evGW@r2SCAN predicts that ordered Ge<sub>0.2</sub>Si<sub>0.8</sub>C [P3m1] has a calculated E<sub>g</sub> of 2.73 eV.
r2SCANh predicts that Hf<sub>2</sub>SnS<sub>2</sub>Se<sub>4</sub> [P3m1] (P = 1 GPa) has a calculated E<sub>g</sub> of 1.13 eV.
GW (G0W0@r2SCAN) gives delafossite ScCuO<sub>2</sub> [R-3m] a calculated E<sub>g</sub> of 3.38 eV. Experiment gives it an optical gap of 3.88 eV (3-layer polytype, powder, UV-vis absorption spectra).
HSE06 hybrid DFT predicts that CoPSe [P2<sub>1</sub>/c] (P = 12 GPa) has a calculated E<sub>g</sub> of 0.93 eV.
r2SCAN0 predicts that ZrSn<sub>2</sub>S<sub>4</sub>Se<sub>2</sub> [C2/m] ((001)-plane biaxial strain: +3%) has a calculated E<sub>g</sub> of 1.87 eV.
HSE06 hybrid DFT gives IrCuS4 [P2/m] a calculated E<sub>g</sub> of 0.53 eV.
revTPSS predicts that MoSeTe [Pm] ((001)-plane biaxial strain: -1.5%) has a calculated E<sub>g</sub> of 0.00 eV.
HSE06 hybrid DFT gives SnGeO2 [Pc] (+1% biaxial strain in the (010) plane) a calculated E<sub>g</sub> of 2.40 eV.
HSE06 hybrid DFT predicts that TiFeIrZn [F-43m] (spins up-up-down-down) has a calculated E<sub>g</sub> of 0.00 eV.
r2SCAN+D3(BJ) predicts that ordered ZrS<sub>0.8</sub>Se<sub>1.2</sub> [C2/m] has a calculated E<sub>g</sub> of 0.82 eV.
CAM-B3LYP predicts that tetragonal CaTiO<sub>3</sub> [I4/mcm] (+1.5% uniaxial deformation along [110]) has a calculated E<sub>g</sub> of 6.84 eV. In the lab, unstrained CaTiO3 (Pnma) shows a band gap of 3.5 eV (powder).
HSE06 hybrid DFT gives NbW<sub>5</sub>Mo [Fmm2] ((010)-plane biaxial strain: -2%) a calculated E<sub>g</sub> of 0.00 eV.
HSE06 hybrid DFT gives ordered Sn<sub>0.5</sub>Ge<sub>0.125</sub>Si<sub>0.375</sub> [P3m1] a calculated E<sub>g</sub> of 0.00 eV.
HSE06 hybrid DFT predicts that Fe<sub>4</sub>CoNi<sub>15</sub> [P4/mmm] (-3% uniaxial deformation along [110]) has a calculated E<sub>g</sub> of 0.00 eV.
DFT (PBEsol) predicts that V<sub>3</sub>IrRh [Cmmm] has a calculated E<sub>g</sub> of 0.00 eV.
TPSSh gives ordered Mg<sub>0.25</sub>Zn<sub>0.75</sub>S<sub>0.25</sub>Te<sub>0.75</sub> [Amm2] a calculated E<sub>g</sub> of 1.30 eV.
HSE06 hybrid DFT gives ordered Ba<sub>0.5</sub>Ca<sub>1.5</sub>SnSb<sub>2</sub> [C2] (P = 4 GPa) a calculated E<sub>g</sub> of 0.00 eV.
HSE06 hybrid DFT gives NaBaHgBi [F-43m] a calculated E<sub>g</sub> of 1.07 eV.
PBEsol+SOC gives Fe<sub>6</sub>Ga<sub>2</sub>N [P4/mmm] a calculated E<sub>g</sub> of 0.00 eV.
DFT-LDA predicts that UCo2Si2 [Fmmm] has a calculated E<sub>g</sub> of 0.00 eV.
HSE06 hybrid DFT gives Pt<sub>5</sub>Si<sub>3</sub> [Pbam] a calculated E<sub>g</sub> of 0.00 eV.
HSE06 hybrid DFT predicts that Li<sub>2</sub>CaAg<sub>2</sub>P<sub>2</sub> [R-3m] ((10-10)-plane biaxial strain: -2.4%) has a calculated E<sub>g</sub> of 0.00 eV.
HSE06 hybrid DFT gives LaCr2Si2 [I4/mmm] (remark: not the ground state) a calculated E<sub>g</sub> of 0.00 eV.
HSE06 hybrid DFT predicts that orthorhombic BaSi<sub>2</sub> [Pnma] (P = 2 GPa) has a calculated E<sub>g</sub> of 1.26 eV. Experimentally, BaSi2 (orthorhombic BaSi2 type, Pnma) at ambient pressure has a band gap of 1.3 eV (300 K, indirect).